First-principles data

Crystal	Space group	Case	Method	Remark	Result	experimental value
Hf2AlC	R3m	-	OFR2	-	volume 16.3 Å³ per atom	-
CdTe	-	-	r²SCAN	-	volume 35.2 Å³ per atom	volume 34.01 Å³/atom (diffraction)
VMo2W3	P4/mmm	same cell size and shape as VNb2W3	HSE	without LO-TO splitting	highest zone-center phonon 320 cm⁻¹	-
LiInO2	R3m	-	r²SCAN	-	electron effective mass 0.36 electron masses	-
CdBiAs	P3m1	-	MACE-MPA-0 (machine-learned potential)	-	volume 28.1 Å³ per atom	-
YAgSe2	P2/m	-	TASK	-	calculated smallest direct gap 2.800 eV	-
TlCu2NbS4	Ama2	-	HSE	-	highest zone-centre vibration of the computed cell 452.1 cm⁻¹	-
Cd2ZnHgTe4	Pm	-	r²SCAN	-	formation energy -0.46 eV per atom	-
monoclinic Ga2S3	Cc	-	LDA	-	formation energy -0.76 eV per atom	formation enthalpy -1.07 eV/atom (298 K, thermochemical tables)
YB6	Pm-3m	-	LDA	-	density of states within about 0.2 eV of the Fermi level 0.118 states/eV per atom	-
Ta3Ir5	Amm2	-	r²SCAN	-	volume 15.4 Å³ per atom	-
LaNi2Si2	I4/mmm	-	PBEsol+DMFT	-	calculated band gap 0.00 eV	-
CdHg3ZnSe5	Imm2	-	GGA-PBEsol	-	bulk modulus 54 GPa	-
CdZn2SeTe2	P3m1	-	WC	doubtful: the gap is so narrow that the bands may be crossed or inverted	calculated band gap 0.08 eV	-
V2WIn	P4/mmm	-	HISS	-	shear modulus (Hill average) 97.67 GPa; Young's modulus (Hill average) 244.3 GPa; elastic constant C11 262.0 GPa; elastic constant C12 122.6 GPa; elastic constant C13 111.3 GPa; elastic constant C33 257.4 GPa	-
Ga2Se2Te	I41md	(100) plane strained biaxially by +1.5%	MS1	-	energy relative to the unstrained cell 2.592 meV/atom; mean in-plane stress, positive in tension 0.758 GPa	-
RbGaGeBr6	P312	-	DD-RSH-CAM	-	calculated smallest direct gap 4.354 eV	-
SbSCl	P3m1	-	rev-vdW-DF2	-	calculated band gap 1.18 eV	-
hcp Mg	P63/mmc	ε_[11-20] = -1.2%, uniaxial	r²SCAN	-	phonon-limited resistivity at 300 K 4.1 μΩ cm	unstrained Mg (P63/mmc): resistivity 4.46 μΩ cm (298 K, 99.80% pure)
Ca3Sn2PbSe6	C2/m	-	LDA	-	volume 25.9 Å³ per atom	-
PtFe3	R-3m	-	GGA-PBEsol	without LO-TO splitting	highest zone-center phonon 270 cm⁻¹	-
SrCaCl4	P4/mmm	1 + 1 superlattice	GGA-PBEsol	-	shear modulus (Hill average) 13.70 GPa; Young's modulus (Hill average) 36.96 GPa; Poisson's ratio (Hill average) 0.348; longitudinal speed of sound in a polycrystal 4.518 km/s; transverse speed of sound in a polycrystal 2.179 km/s; elastic Debye temperature 246.7 K	-
GaAlN2	Pmc21	-3% biaxial strain in the (001) plane, other dimensions held	WC	-	calculated band gap 3.38 eV	-
IrNiSi2	Pmn21	-	optB88-vdW	-	density of states within about 0.2 eV of the Fermi level 0.178 states/eV per atom	-
Cu2O	Pn-3m	at 8 GPa	vdW-DF-cx	-	volume 12.1 Å³ per atom	Cu2O (Pn-3m) at ambient pressure: volume 12.97 Å³/atom (diffraction)
CsRbV2As4	F-43m	-	optB88-vdW	-	density of states within about 0.2 eV of the Fermi level 0.592 states/eV per atom	-
Mg3Cu2In	P4/mmm	(001) plane strained biaxially by +1.5%	HSE12	-	density of states within about 0.2 eV of the Fermi level 0.268 states/eV per atom	-
hexagonal diamond Si	-	(10-10) plane strained biaxially by -1.5%	WC	-	energy relative to the unstrained cell 6.206 meV/atom; mean in-plane stress, positive in tension -3.303 GPa	-
Ni2SnSb	P-6m2	(0001) plane strained biaxially by -1.2%	AM05	-	density of states within about 0.2 eV of the Fermi level 0.475 states/eV per atom; mean Fermi velocity 6.638 10⁵ m/s; energy relative to the unstrained cell 3.071 meV/atom; mean in-plane stress, positive in tension -2.575 GPa	-
CsAlBiH	P3m1	-	r2SCAN+D3(BJ)	-	volume 29.8 Å³ per atom	-
Sr2LuPO6	Fm-3m	initial structure: R-3	TPSS	-	calculated band gap 5.08 eV	-
Li4CaSb2	R-3m	-	GGA-PBEsol	-	static dielectric constant 18.8	-